Simulation summary

At the G0W0@r²SCAN level, Sr-åkermanite (Sr2MgSi2O7) [P-421m] (on the r2SCAN structure) shows a calculated energy band gap of 7.73 eV. Experimentally, it has an optical gap of 7.0 eV (roughly, between 10 K and room temperature, from the excitation spectra of Eu²⁺).